Simulation summary

The (110) surface of NiAsO4 (I41md) (13.2 Å film) was studied in GAM, where its maximum local spin moment equals 0.834 Bohr magnetons.
Within hybrid DFT (HSE06), MnPSe4 (#12) is found to have a maximum local spin moment of 3.570 Bohr magnetons.
Ge substituting for O (next to 6 Ba) in Ba3SiO5 (I4/mcm) (1 in 20) was studied in DFT (r2SCAN) (remark: doubtful), where its maximum local spin moment equals 1.012 Bohr magnetons.
Mn2TiSe4 (#1) was studied in HSE12s, where its maximum local spin moment equals 4.551 Bohr magnetons.
Within DFT (r2SCAN), a neutral H(i) center in Fr2MgH4 (#139) (35-atom supercell) (remark: doubtful: differences from other cells or methods may come from unequal k-meshes, smearings or other settings) is found to have a maximum local spin moment of 0.744 Bohr magnetons.
An atomically thin sheet of MgMn2Cl6 (#12) (2 layers thick) was studied in DFT-LDA (remark: not the ground state), where its maximum local spin moment equals 4.781 Bohr magnetons.
Within DFT (r2SCAN), a neutral Va(Ba) center in Ba2PI (#166) (28-atom supercell) (remark: doubtful) is found to have a maximum local spin moment of 0.474 Bohr magnetons.
Within DFT (PBEsol), RhNi3Pd2 (#123) is found to have a maximum local spin moment of 0.746 Bohr magnetons.
Within DFT-LDA, Ba3IrO6 (#12) is found to have a maximum local spin moment of 1.030 Bohr magnetons.
Within DFT (PBEsol), a (110) slab of Cs2CrF6 (~13 Å thick) is found to have a maximum local spin moment of 1.753 Bohr magnetons.
MnC2O6 (#148) was studied in MS-B86bl, where its maximum local spin moment equals 2.799 Bohr magnetons.
The (0001) face of AmCl3 (americium(III) chloride) (#176) (film thickness 4.1 Å) was studied in HSE06+SOC, where its maximum local spin moment equals 5.374 Bohr magnetons and its maximum absolute m_orb over all atomic sites equals 2.259 Bohr magnetons.
Within DFT (PBEsol), Ta3VN4(11-20) surface (#187) (film thickness 7.2 Å) is found to have a maximum local spin moment of 0.833 Bohr magnetons.
BaScIrO6 (P312) was studied in hybrid DFT (HSE06), where its maximum local spin moment equals 1.035 Bohr magnetons.
The (110) surface of Cs2RbFeF6 (Fm-3m) (13.0 Å film) was studied in r2SCAN+rVV10, where its maximum local spin moment equals 4.169 Bohr magnetons.
Cs2FeF6(11-20) surface (#164) (film thickness 6.1 Å) was studied in DFT (r2SCAN), where its maximum local spin moment equals 3.245 Bohr magnetons.
Within hybrid DFT (HSE06), the (100) face of YbVO4 (ytterbium orthovanadate) (#141) (film thickness 3.5 Å) is found to have a maximum local spin moment of 0.980 Bohr magnetons.
CoC4N6 (P42/mnm) was studied in r2SCAN+rVV10, where its maximum local spin moment equals 2.652 Bohr magnetons and its median optical transition energy equals 6.820 eV. As measured, CoC4N6 (Pnnm) has an ordered moment of 2.67 μB (for Co, neutron powder diffraction).
Within DFT-LDA, the (010) face of CrAs2 (chromium diarsenide) (#36) (film thickness 5.7 Å) is found to have a maximum local spin moment of 2.334 Bohr magnetons.
A W(Nb) center in NbGaF6 (#149) (1/6 substitution) was studied in DFT (PBEsol) (remark: doubtful), where its maximum local spin moment equals 0.514 Bohr magnetons.
Within DFT-LDA, Ni2VPO7 (#8) is found to have a maximum local spin moment of 1.550 Bohr magnetons.
RuAgBi2O6 (#146) was studied in BLYP+U, where its maximum local spin moment equals 0.647 Bohr magnetons.
trirutile Cr2WO6(100) surface (film thickness 9.1 Å) was studied in DFT (r2SCAN) (remark: not the ground state), where its maximum local spin moment equals 2.519 Bohr magnetons.
Within hybrid DFT (HSE06), Rb2LiCrBr6(10-10) surface (#164) (film thickness 18.9 Å) is found to have a maximum local spin moment of 3.029 Bohr magnetons.